Computed values

[WC] rhombohedral MgLa2VO6 (R-3, #148): density of states within about 0.2 eV of the Fermi energy = 0.433 states/eV per atom, DOS spin polarization near EF = 100 %, largest local spin magnetic moment μ_spin = 0.912 μ_B
[MS-B86bl] trigonal LaIrSbO6 (P-31c, #163): density of states within about 0.4 eV of the Fermi energy = 0.450 states/eV per atom, DOS spin polarization near EF = -56.30 %, largest local spin magnetic moment μ_spin = 0.648 μ_B
[LAK] cubic NbCo2Ir (Fm-3m, #225): cell volume per atom = 14.3 Å³ per atom
[DFT (r2SCAN)] Ti2Ag5 (I4/mmm), +1.5% uniaxial strain along [100], other dimensions held: avg. NN distance rNN = 2.870 Å, minimum first-shell distance around Ag = 2.899 Å, maximum first-shell Ag–neighbour separation r_max = 2.942 Å
[hybrid DFT (HSE06)] orthorhombic Sc2S2Se (Immm, #71), [001]–[100] shear strain: +3%: computed minimum direct energy gap = 2.615 eV, directionally averaged hole effective mass (harmonic mean) = 0.344 mₑ, energy difference ΔE with respect to the unstrained lattice = 2.658 meV/atom, shear stress component = 1.344 GPa
[DD-r2SCANH] orthorhombic H4Hg2N2BrCl (Pmm2, #25), +2.4% isotropic strain within the (001) plane: computed minimum direct energy gap = 4.521 eV
[MACE-MPA-0 (machine-learned potential)] orthorhombic Ta4WCr3N4 (Amm2, #38): ΔEf = -0.78 eV atom⁻¹
[optB88-vdW] orthorhombic YRuAu (Imma, #74): density of states within about 0.2 eV of the Fermi energy = 0.822 states/eV per atom
[DFT (r2SCAN)] tetragonal NbMnPd6 (P4/mmm, #123), at 10 GPa: magnetic moment per atom = 0.58 μ_B/atom
[DFT (r2SCAN)] orthorhombic Ca2CdO3 (Immm, #71), at the lattice parameters of Ca2MgO3: bulk modulus K = 182 GPa
[DFT (PBEsol)] monoclinic Na4MgSi2Se6 (C2, #5), -3% strain applied along the [100] axis (remark: doubtful): electron effective mass m* = 0.72 mₑ
[PET-OMat-S (machine-learned potential)] tetragonal Ti4Ru5Al (P4/mmm, #123): ΔEf = -0.76 eV atom⁻¹
[PBEsol+DMFT] trigonal NiAg4Al5 (P3m1, #156), -3% isotropic strain within the (0001) plane: max. long-lived d moment (PM state) = 0.056 μ_B, highest instantaneous on-site magnetic moment of the d electrons = 0.944 μ_B, m*/m_band = 1.053
[vdW-DF2] cubic V3Si, -0.75% strain applied along the [111] axis: cell volume per atom = 13.5 Å³ per atom [lab value: unstrained V3Si (Pm-3n): volume = 13.03 Å³/atom (diffraction)]
[DFT (PBEsol)] trigonal CdZrN2 (P3m1, #156): cell volume per atom = 13.6 Å³ per atom
[LAK] hexagonal Zr2Si (P-62m, #189) (remark: doubtful: it includes the strain energy of another functional's geometry): ΔEf = -0.73 eV atom⁻¹ [lab value: Zr2Si (CuAl2 type, I4/mcm): formation enthalpy = -50 kcal/mol, or -0.723 eV/atom (298 K)]
[r2SCANh] In4Ga2P5As (P3m1), +4.5% uniaxial strain along [1-100]: computed band gap = 0.74 eV
[rVV10] triclinic C12H36Cl12O6S6Tc3 (P-1, #2) (remark: without LO-TO splitting): highest optical phonon frequency at Γ = 3094 cm^-1
[DFT (r2SCAN)] orthorhombic LaBiIn2O6 (Pmn2_1, #31) (remark: doubtful): directionally averaged hole effective mass (harmonic mean) = 5.600 mₑ
[DFT (LDA)] orthorhombic CSe2 (Cmce, #64) (remark: doubtful: it includes the strain energy of another functional's geometry): ΔE (vs. P42/mnm phase) = -24.93 meV/atom
[hybrid DFT (HSE06)] tetragonal Cs2ScI5 (P4/mmm, #123), -1.5% strain applied along the [001] axis (remark: doubtful): electron effective mass m* = 2.24 mₑ
[r2SCAN0] Cd3Mg5S4Se4 (P3m1): computed minimum direct energy gap = 3.298 eV
[BEEF-vdW] tetragonal ScTiRuIn (P4mm, #99): cell volume per atom = 18.4 Å³ per atom
[DFT (PBEsol)] trigonal TaNbN2 (P-3m1, #164), -0.75% isotropic strain within the (11-20) plane: density of states within about 0.2 eV of the Fermi energy = 0.277 states/eV per atom, Fermi velocity averaged over the Fermi surface = 4.425 10⁵ m/s, energy difference ΔE with respect to the unstrained lattice = 2.535 meV/atom, mean biaxial stress (tension positive) = -4.842 GPa
[r2SCAN+D3(BJ)] alpha-Bi2SeO5 (Aem2, #39): cell volume per atom = 15.8 Å³ per atom [lab value: volume = 15.91 Å³/atom (293 K, diffraction)]
[DFT (r2SCAN)] cubic LiHfRhPb (F-43m, #216): elastic stiffness c44 = 78.18 GPa, ν (Hill average) = 0.305, polycrystalline longitudinal elastic wave velocity vl = 4.141 km s⁻¹, polycrystalline transverse sound velocity = 2.193 km s⁻¹, elastic-constant Debye temperature TD = 283.2 K
[hybrid DFT (HSE06)] tetragonal perovskite SrSnO3 (remark: doubtful): directionally averaged hole effective mass (harmonic mean) = 1.783 mₑ
[hybrid DFT (HSE06)] SiC (P3m1), +1% biaxial strain in the (11-20) plane: computed minimum direct energy gap = 3.792 eV, directionally averaged hole effective mass (harmonic mean) = 0.587 mₑ [lab value: unstrained SiC (4H, P63mc): hole mass = 1 m_e (300 K); unstrained SiC (cubic, F-43m): smallest direct gap = 6.0 eV (300 K)]
[GLLB-SC] corundum-type In2S3, -0.75% strain applied along the [0001] axis: electron effective mass m* = 0.11 mₑ
[DFT (PBEsol)] tetragonal UCo5Si3 (P4/mmm, #123) (remark: without LO-TO splitting): highest optical phonon frequency at Γ = 435 cm^-1
[SevenNet-0 (machine-learned potential)] orthorhombic ScMoFe (Imma, #74): cell volume per atom = 16.6 Å³ per atom
[DFT (PBEsol)] tetragonal YSb (P4/mmm, #123): lowest Γ-point phonon frequency excluding acoustic modes (imaginary reported as negative) = 106.5 cm^-1